Computed values

At the HSE06+D3 level, ZnGa2Se4 [Fd-3m] shows a theoretical least direct gap of 1.68 eV and a density of 5.87 g/cm³. Measurements on ZnGa2Se4 (defect chalcopyrite, I-4) find a density of 5.21 g/cm³ (structure assignment uncertain). Measurements on ZnGa2Se4 (defective stannite, I-42m) find a band gap of 2.32 eV (single crystal, 298 K, optical absorption). According to r2SCAN+U, zinc vanadium oxide (ZnVO<sub>3</sub>) [Cmcm] (remark: the magnetic order is undecided) has a net magnetic moment of 0.20 μB/atom. According to r2SCAN, trinickel aluminide (Ni<sub>3</sub>Al) [Fm-3m] has a net magnetic moment of 0.00 μB/atom. Experiment gives Ni3Al (L12, Pm-3m) a saturation moment per atom of 0.0575 μB. At the r2SCAN+D4 level, Pt<sub>2</sub>TeI<sub>2</sub> [I-4m2] shows a density of 8.40 g/cm³ and an energy above competing phases of 39 meV/atom. According to r2SCAN, the Co-Ni-Be compound Co<sub>3</sub>Ni<sub>2</sub>Be<sub>5</sub> [P4/mmm] (no spin) has a density of 6.59 g/cm³, a cohesive energy of 4.56 eV/atom and a states at Fermi level of 0.489 per eV per atom. At the r2SCAN+rVV10 level, iron niobium sulfide (FeNb<sub>2</sub>S<sub>4</sub>) [Pc] shows a density of 5.14 g/cm³ and a cohesive energy of 5.53 eV/atom. According to r2SCAN+U, LiMnCrF6 [P42nm] has a net magnetic moment of 0.00 μB/atom. As measured, LiMnCrF6 (phase not stated) has a saturation moment per atom of 0.456 μB (4.2 K). At the HSE06 level, Zr<sub>3</sub>I<sub>5</sub>Cl [P2<sub>1</sub>/m] shows a theoretical least direct gap of 0.44 eV. At the r2SCAN level, calcium nickel phosphide (CaNi<sub>4</sub>P<sub>3</sub>) [P4/mmm] shows a density of 5.80 g/cm³, a cohesive energy of 4.61 eV/atom and a states at Fermi level of 0.587 per eV per atom. At the r2SCAN+U level, CoTiO3 [R-3] shows a density of 4.97 g/cm³ and an energy above competing phases of -1 meV/atom. When CoTiO3 (R-3) is measured, the density is 5 g/cm³ (rhombohedral, 298 K). According to r2SCAN, ThRhGe [Pnma] has a density of 11.09 g/cm³, a cohesive energy of 6.04 eV/atom and a states at Fermi level of 0.637 per eV per atom. According to LDA, gallium aluminum antimonide (GaAlSb<sub>2</sub>) [P-4m2] has a formation energy of -0.13 eV/atom. At the r2SCAN level, Mo4SiP3 [P-6m2] shows a formation energy of -0.61 eV/atom. According to r2SCAN, sodium metaaluminate (NaAlO<sub>2</sub>) [P6<sub>3</sub>/mmc] has a volume of 9.4 Å³/atom. At the r2SCAN+U level, rubidium chromium chloride (RbCrCl<sub>3</sub>) [P4/mbm] shows a net magnetic moment of 0.80 μB/atom. According to HSE06, lithium bismuth oxide (Li<sub>5</sub>BiO<sub>5</sub>) [C2/m] has a theoretical least direct gap of 3.56 eV. At the r2SCAN+U level, 6H-BaFeO<sub>3</sub> [P6<sub>3</sub>/mmc] shows a volume of 12.8 Å³/atom. When BaFeO3 (R3m) is measured, the volume is 13.08 Å³/atom (293 K, diffraction). At the DD-r2SCANH with spin-orbit coupling level, Sr<sub>2</sub>ScO<sub>3</sub>Cl [P4/nmm] shows a theoretical band gap of 6.86 eV. At the r2SCAN+U+rVV10 level, cobalt titanium chloride (CoTiCl<sub>5</sub>) [C2/m] shows a theoretical band gap of 1.94 eV. According to r2SCAN, the U-Ni-Ga compound UNiGa<sub>5</sub> [P4/mmm] has a shear modulus of 65 GPa and a Young's modulus of 161 GPa. At the r2SCAN+D4 level, bismuth aluminum bromide (BiAlBr<sub>4</sub>) [P3<sub>1</sub>] shows a density of 4.44 g/cm³ and an energy above competing phases of 84 meV/atom. According to PBE, chromium hafnium tantalum oxide (Cr<sub>3</sub>Hf<sub>2</sub>Ta<sub>2</sub>O<sub>12</sub>) [C2/m] has a largest atomic moment of 2.96 μB, a magnetisation of 0.00 T and a lead of parallel spins over the best other order of -22.9 meV per magnetic atom. At the r2SCAN+rVV10 level, (H<sub>3</sub>O)<sub>2</sub>Sr(SO<sub>4</sub>)<sub>2</sub> [P-3] shows a net magnetic moment of 0.00 μB/atom. According to r2SCAN, rock-salt gadolinium antimonide has a theoretical band gap of 0.00 eV. At the PBE level, cesium indium sulfide (CsInS<sub>2</sub>) [I-4] shows a theoretical band gap of 2.02 eV. At the r2SCAN level, BaBe2N2 [I4/mcm] shows a theoretical least direct gap of 1.64 eV. According to r2SCAN, barium thulium sulfide (Ba<sub>6</sub>Tm<sub>2</sub>S<sub>9</sub>) [P-31c] has a density of 4.90 g/cm³ and an energy above competing phases of 98 meV/atom. According to r2SCAN, Co4NiPt [C2] has a net magnetic moment of 1.44 μB/atom. According to HSEsol, LiBiSe2 [R-3m] has a formation energy of -0.79 eV/atom. According to r2SCAN, AgCo<sub>2</sub>SeCl<sub>3</sub> [P222<sub>1</sub>] has a formation energy of -0.67 eV/atom. According to r2SCAN, by a search for non-collinear orders, iron zinc nitride (Fe<sub>12</sub>ZnN<sub>4</sub>) [Im-3] has a net moment with spins free to turn of 11.64 μB per formula unit. At the r2SCAN level, molybdenum rhodium boride (MoRhB) [Pnma] shows a formation energy of -0.33 eV/atom.